{"formula": "ordered Sn₀.₅Ge₀.₅Se", "sg": "Pmc2₁, no. 26", "xc": "GW (G0W0@PBEsol)", "calculated band gap [eV]": 0.94}
{"formula": "TiSeTe", "case": "nanosheet", "xc": "DFT (LDA)", "density of states within about 0.2 eV of the Fermi level [states/eV per atom]": 0.423}
{"formula": "ordered Cd₀.₂₅Zn₀.₇₅O", "sg": "P1, no. 1", "case": "P1 order with 42% unlike pairs", "xc": "SevenNet-0+D3(BJ) (machine-learned potential)", "volume [Å³ per atom]": 13.2}
{"formula": "LiInTe₂", "sg": "Imma, no. 74", "xc": "DFT-PBEsol", "shear modulus (Hill average) [GPa]": 15.31, "Young's modulus (Hill average) [GPa]": 40.72, "energy relative to the R-3m order [meV/atom]": 18.80, "Poisson's ratio (Hill average)": 0.330, "longitudinal speed of sound in a polycrystal [km/s]": 3.174, "transverse speed of sound in a polycrystal [km/s]": 1.601}
{"formula": "HfZrGe₂O₈", "sg": "C2/m, no. 12", "case": "+1% uniaxial strain along [010]", "xc": "HSE06@PBE", "calculated smallest direct gap [eV]": 3.093}
{"formula": "RbGaTe₂", "sg": "P6₃/mmc, no. 194", "xc": "DFT-PBEsol", "shear modulus (Hill average) [GPa]": 10.76, "Young's modulus (Hill average) [GPa]": 29.02, "elastic constant C11 [GPa]": 44.69, "elastic constant C12 [GPa]": 31.90, "elastic constant C13 [GPa]": 17.71, "elastic constant C33 [GPa]": 62.83}
{"formula": "Y₂O₃", "sg": "R3̄c, no. 167", "case": "-1.5% biaxial strain in the (0001) plane", "measured": "unstrained Y2O3 (Ia-3): electronic permittivity = 3.64; unstrained Y2O3 (phase not stated): refractive index = 1.97 (at 589 nm, cation coordination 7, mean if anisotropic)", "xc": "DFT-PBE", "lowest optical phonon at the zone centre (negative if imaginary) [cm⁻¹]": 144.6, "mean electronic relative permittivity": 4.129, "long-wavelength refractive index (mean over directions)": 2.032, "birefringence (extraordinary less ordinary index)": -0.045}
{"formula": "antifluorite Mg₂Pb", "case": "-0.75% biaxial strain in the (001) plane", "xc": "EAM (force field)", "remark": "without LO-TO splitting", "highest zone-center phonon [cm⁻¹]": 160}
{"formula": "PbCdS₂", "sg": "P3m1, no. 156", "case": "on the lattice of PbCdSe2", "xc": "DFT-PBE", "calculated band gap [eV]": 1.33}
{"formula": "ScB₇P₈", "sg": "P6̄m2, no. 187", "xc": "PET-MAD-S 1.6 (machine-learned potential)", "remark": "doubtful: it includes the strain energy of another functional's geometry", "formation energy [eV per atom]": 0.21}
{"formula": "ZrSi2O6", "sg": "C2", "xc": "rev-vdW-DF2", "remark": "doubtful: it includes the strain energy of another functional's geometry", "formation energy [eV per atom]": -3.06}
{"formula": "hexagonal HfB₂", "case": "+2.4% biaxial strain in the (0001) plane", "xc": "DFT-PBEsol", "remark": "without LO-TO splitting", "highest zone-center phonon [cm⁻¹]": 734}
{"formula": "MgCd₂SeTe₂", "sg": "P3m1, no. 156", "case": "-0.8% uniaxial strain along [1-100]", "xc": "BLYP", "energy relative to the unstrained cell [meV/atom]": 0.301, "uniaxial stress, positive in tension [GPa]": -0.318}
{"formula": "Au₅Sn", "sg": "R32, no. 155", "case": "-0.8% biaxial strain in the (10-10) plane", "measured": "unstrained Au5Sn (ζ', R32): density = 16300 kg/m³; unstrained Au5Sn (R32): a = 5.092, c = 14.333 Å (diffraction)", "xc": "DFT-r2SCAN", "lattice constant c [Å]": 14.32, "density [g/cm³]": 16.64, "mean distance to the nearest neighbour [Å]": 2.916, "shortest distance from Au to its first shell of neighbours [Å]": 2.909, "longest distance from Au to its first shell of neighbours [Å]": 3.037, "strain normal to the (10-10) plane [%]": 1.236}
{"formula": "rutile GeO₂", "case": "started as rutile", "measured": "electronic permittivity = 4.4 (along c), refractive index = 2.05 (tetragonal, rutile)", "xc": "DFT-PBE", "remark": "doubtful", "mean electronic relative permittivity": 4.563, "long-wavelength refractive index (mean over directions)": 2.136}
{"formula": "TaWMoN₃", "sg": "R3, no. 146", "case": "-0.75% biaxial strain in the (0001) plane", "xc": "DFT-r2SCAN", "density of states within about 0.2 eV of the Fermi level [states/eV per atom]": 0.470, "energy relative to the unstrained cell [meV/atom]": 2.667, "mean in-plane stress, positive in tension [GPa]": -5.535}